Calculated properties

Formula; Symmetry; System; Functional; Remark; Result; experimental value
FeTaO4; I41md; -; r²SCAN+U; -; formation energy -2.57 eV atom⁻¹; -
TaW₂ReS₈; Cm; -; vdW-DF3-opt2; -; total magnetic moment per atom 0.00 Bohr magnetons per atom; -
K2PbSnBr2Cl4; P1; (01-2) surface; r²SCAN+rVV10; -; surface energy 0.28 J m⁻²; -
Pt₆PbSn; Fm-3m; -; r2SCAN meta-GGA; -; formation energy -0.25 eV atom⁻¹; -
MgScInS₄; P4₁22; -; r²SCAN+rVV10; -; "density ρ 3.38 g/cm³; decomposition energy (negative if stable) 19 meV/atom; atomization energy per atom 4.53 eV atom⁻¹"; -
Cs₂Sn₂W₃O₁₂; P2₁3; -; r2SCAN meta-GGA; -; average volume per atom 20.3 A^3/atom; -
ordered WTe₀.₅Se₁.₅ (01-18); R3m; -; r2SCAN meta-GGA; may be polar; surface energy 0.40 J m⁻²; -
yttrium metaborate (YB₃O₆); P2₁/c; (001) facet; r2SCAN meta-GGA; -; IP 6.75 eV; -
LiCr4Rh(CO)20(C2HNF2)3(CN)F2; P1; -; r²SCAN+rVV10; -; theoretical energy gap 0.79 eV; -
CaAgSF; Ibam; -; HSE06 hybrid DFT; -; theoretical energy gap 3.09 eV; -
CuGaBPO₆; Cc; -; the study of doping limits (r²SCAN, against HSE06's band edges); -; "p-type doping limit relative to the valence band maximum -0.98 eV; n-type doping limit below the CBM 2.17 eV"; -
BiAl(BO3)2; P-31c; -; r2SCAN meta-GGA; -; total magnetic moment per atom 0.00 Bohr magnetons per atom; -
Bi₃PdGe₂O₁₁; Pnnn; -; r2SCAN meta-GGA; the magnetic order is undecided; total magnetic moment per atom 0.05 Bohr magnetons per atom; -
Bi₁₂Se₁₉; C2/m; -; r²SCAN+rVV10; -; bulk modulus B 34 GPa; -
α-Zr; P63/mmc; (20-21) surface; r2SCAN meta-GGA; -; surface energy 1.79 J m⁻²; Zr (α (hcp), P63/mmc): mean surface energy 1.9 J/m²
CsIr₂Al₉; I4₁/amd; -; r2SCAN meta-GGA; -; formation energy -0.38 eV atom⁻¹; -
MgTiN₂; R-3m; -; r2SCAN meta-GGA; -; "density ρ 4.26 g/cm³; decomposition energy (negative if stable) -119 meV/atom; atomization energy per atom 5.56 eV atom⁻¹"; -
ThSiO (021); Cmcm; -; r2SCAN meta-GGA; -; r²SCAN adsorption energy E_ads of molecularly adsorbed NH₃ -0.99 eV; -
ZrNi3Zn9; C2/m; -; r2SCAN meta-GGA; -; average volume per atom 13.6 A^3/atom; -
Ta2O5; I4/mmm; -; HSE06 hybrid DFT; -; "theoretical Eg^dir 2.99 eV; bandgap calculated with spin–orbit coupling (SOC) 2.50 eV"; "Ta2O5 (Amm2): band gap 4.0 eV (powder, diffuse reflectance); Ta2O5 (phase not stated): band gap 3.85 eV (crystalline)"
RbTl₃Ca₈CoTa₉NbSbO₃₉; P1; -; r2SCAN meta-GGA; -; "elastic shear modulus 38 GPa; Young's modulus (Y) 98 GPa"; -
CaB3N; P4/mbm; (201) surface; r2SCAN meta-GGA; -; surface energy 1.25 J m⁻²; -
Zr2Tl; P63/mmc; interstitial O; r2SCAN meta-GGA; -; change in total magnetization of the cell upon insertion of one O atom 0.00 Bohr magnetons; -
nickel nitrate (Ni(NO₃)₂); P-1; -; r²SCAN+U+rVV10; -; bulk modulus B 35 GPa; -